DFT-HSE06 run on Ag3AlGa2S6 (silver aluminum gallium sulfide) (space group #159) finished: volume = 19 Å³ per atom
SOGGA11 run on Lu5PSe4 (space group #139) finished: volume = 22 Å³ per atom
DFT-PBEsol run on Ag2ZnF4 (silver zinc fluoride) (space group #139) finished: volume = 14 Å³ per atom
SevenNet-l3i5+D3(BJ) (machine-learned potential) run on AlGa3S2Se2 (space group #156), uniaxial strain ∥ [1-100]: +2.4% finished: volume = 23 Å³ per atom
DFT-r2SCAN run on CaLa2CoBi intermetallic (space group #74), ε_biax = +0.5% in the (001) plane finished: volume = 30 Å³ per atom
r²SCAN+SOC run on AsP3Pd2Sr (space group #44) finished: volume = 20 Å³ per atom
PET-OMAD-S (machine-learned potential) run on MgPt2Al intermetallic (space group #123), uniaxial strain ∥ [001]: -0.5% finished: volume = 15 Å³ per atom
DFT-r2SCAN run on CaLa2ZrO6 (calcium lanthanum zirconium oxide) (space group #148) finished: volume = 15 Å³ per atom
DFT-r2SCAN run on AgSb (silver antimonide) (space group #63) finished: volume = 23 Å³ per atom
SevenNet-0+D3(BJ) (machine-learned potential) run on C2H6N10O2 (space group #2) (remark: doubtful: it relaxed to a cell whose proportions differ from the given one's by over 8%) finished: volume = 10 Å³ per atom [observed: volume 8.77 Å³/atom (298 K, diffraction)]
DFT-PBEsol run on Cu4In2Sn intermetallic (space group #166) finished: volume = 17 Å³ per atom
SevenNet-l3i5 (machine-learned potential) run on Ge5SSe3Te (space group #160), ordering with R3m symmetry, 29% of pairs unlike finished: volume = 24 Å³ per atom
DFT-PBEsol run on Pb2SeTe (space group #166) finished: volume = 31 Å³ per atom
DFT-PBEsol run on ScIrPdB2 (scandium iridium palladium boride) (space group #119) finished: volume = 12 Å³ per atom
r²SCAN+rVV10 run on WSn2S6 (tungsten tin sulfide) (space group #12) finished: volume = 22 Å³ per atom
DFT-r2SCAN run on Ti3Fe8Al intermetallic (space group #156) (remark: doubtful) finished: volume = 13 Å³ per atom
DFT-HSE06 run on Pt2AgAuGa4 (space group Pm) finished: volume = 17 Å³ per atom
PET-OMat-S (machine-learned potential) run on LiMnO4 (lithium permanganate) (space group #63) finished: volume = 13 Å³ per atom [observed: volume 12.27 Å³/atom (diffraction)]
DFT-PBEsol run on La3Si4Sn2 (space group #12) finished: volume = 24 Å³ per atom
DFT-r2SCAN run on CoIn4Cu5 intermetallic (space group #156) finished: volume = 17 Å³ per atom
DFT (LDA) run on AgBi intermetallic (space group #63) finished: volume = 23 Å³ per atom
DFT-PBEsol run on Al4AsSb3 (space group #160) finished: volume = 28 Å³ per atom
DFT-r2SCAN run on Mg2SnHg2S5 (magnesium tin mercury sulfide) (space group #160), under 4 GPa finished: volume = 19 Å³ per atom
DFT (LDA) run on InKP2S7 (space group #5) finished: volume = 23 Å³ per atom [observed: volume 24.74 Å³/atom (diffraction)]